DFT results

- Li2ZrMoO6 (space group R3), +4.5% shear deformation between [11-20] and [0001]: PBE energy relative to the unstrained cell 3.604 meV/atom, shear stress 2.376 GPa
- TiMo3CN3 (space group P3m1), +0.8% isotropic strain within the (0001) plane: LAK density of states within about 0.2 eV of the Fermi level 0.322 states/eV per atom
- CuBi2AlSe5 (space group P3m1): PBE (remark: doubtful: it includes the strain energy of another functional's geometry) formation energy -0.4 eV per atom
- K2Te (space group Fm-3m), +5.4% shear strain between [001] and [110]: PBE mean distance to the nearest neighbour 3.513 Å, shortest distance from K to its first shell of neighbours 3.513 Å, longest distance from K to its first shell of neighbours 3.628 Å
- CsInCl4 (space group P42/nmc), -0.75% isotropic strain within the (001) plane: PET-OMat-S (machine-learned potential) energy relative to the unstrained cell 0.179 meV/atom, mean in-plane stress, positive in tension -0.096 GPa
- HfPd2Te4Se2 (space group P3m1): r2SCAN+rVV10 density of states within about 0.2 eV of the Fermi level 0.442 states/eV per atom
- PtCo7Ge7Si (space group Cm), -3% biaxial strain in the (010) plane: r2SCAN+rVV10 (remark: doubtful) density of states within about 0.4 eV of the Fermi level 0.573 states/eV per atom
- half-Heusler VFeSb: r2SCAN lowest optical phonon at the zone centre (negative if imaginary) 222.9 cm⁻¹
- TlAu7O4 (space group C2/m): PBE mean distance from the Tl site to its 2 nearest neighbours 2.717 Å
- TiRhCoAl (space group Pmmm): LDA (VWN) net magnetic moment 0.1 μB per atom
- germanium (space group P43212): PET-MAD-S 1.6 (machine-learned potential) bulk modulus 56 GPa [observed: bulk modulus 76 GPa (Ge-III, st12, pressure derivative fixed at 5, compression)]
- WMoSe4 (space group P-6m2), +1.5% isotropic strain within the (0001) plane: GFN1-xTB (tight binding) volume 20 Å³ per atom
- trigonal yttrium oxyfluoride, -1.2% isotropic strain within the (0001) plane: PBE theoretical band gap 5.1 eV [observed: unstrained YOF (R-3m): band gap 7.2 eV (powder)]
- Nb7Co6 (space group R-3m), +0.75% isotropic strain within the (0001) plane: LDA density of states within about 0.4 eV of the Fermi level 1.129 states/eV per atom
- lithium antimonide (space group P4/mmm): PBEsol volume 18 Å³ per atom [observed: Li3Sb (Fm-3m): volume 17.75 Å³/atom (diffraction)]
- V2MnGeP (space group P63/mmc): PBE formation energy -0.3 eV per atom
- HfZrWMo3 (space group R3m), +1.5% isotropic strain within the (0001) plane: PBEsol lattice constant a 5.387 Å, lattice constant c 12.91 Å, density 11.38 g/cm³, mean distance to the nearest neighbour 2.804 Å, shortest distance from Hf to its first shell of neighbours 3.104 Å, longest distance from Hf to its first shell of neighbours 3.290 Å
- Ta2TiVC4 (space group P2/m): PBEsol volume 10 Å³ per atom
- nickel(II) sulfide (space group P42/mmc), at the lattice parameters of PtS: LDA net magnetic moment 0.0 μB per atom
- HfNbO4 (space group P-4m2), under uniaxial strain of +3.6% in the [001] direction, other dimensions fixed: PBEsol mean distance to the nearest neighbour 2.036 Å, shortest distance from O to its first shell of neighbours 2.025 Å, longest distance from O to its first shell of neighbours 2.651 Å
- CrNbC2 (space group R-3m): rSCAN net magnetic moment 0.6 μB per atom
- rhombohedral BiAlO3, initialized in the R3c phase: PBEsol formation energy -2.2 eV per atom
- CaF2-type nickel disilicide: r2SCAN volume 13 Å³ per atom [observed: volume 13.17 Å³/atom (diffraction)]
- CrTaN2 (space group P4/mmm): PBE (remark: doubtful) mean Fermi velocity 5.982 10⁵ m/s
- Y4GaN5 (space group R3m): PET-MAD-S 1.6 (machine-learned potential) lowest optical phonon at the zone centre (negative if imaginary) 48.07 cm⁻¹
- CuInPI (space group I212121), +3% isotropic strain within the (100) plane: PET-OMat-S (machine-learned potential) energy relative to the unstrained cell 6.603 meV/atom, mean in-plane stress, positive in tension 1.217 GPa
- CuGaO2 (space group Cmc21), +0.75% biaxial strain in the (001) plane: rev-vdW-DF2 density of states within about 0.2 eV of the Fermi level 0.373 states/eV per atom, energy relative to the unstrained cell 0.409 meV/atom, mean in-plane stress, positive in tension 0.916 GPa
- PbCaZr2O6 (space group I-42m): PBEsol formation energy -3.0 eV per atom
- WMoNi6 (space group P-6m2): PBE volume 12 Å³ per atom
- Ag8VO6 (space group P63cm): PBE+U largest spin moment on one atom 0.000 μB
- KB2C6 (space group Amm2), +0.5% uniaxial strain along [010]: PBE longest distance from B to its first shell of neighbours 1.538 Å, mean transverse strain -0.082 %
- Mn6IrPt (space group P-6m2), +1% isotropic strain within the (0001) plane: r2SCAN (remark: doubtful: it includes the strain energy of another functional's geometry) energy relative to the unstrained cell 10.24 meV/atom